How well do first-principles methods describe C21H12 (R3c)?

### Volume
| source | value | notes |
|---|---|---|
| r2SCAN+rVV10 | 8.84 Å³/atom | calculated |
| expt. | 9.33 Å³/atom | 277 K, diffraction |
| expt. | 9.36 Å³/atom | 296 K, diffraction |
| expt. | 9.11 Å³/atom | 100 K, diffraction |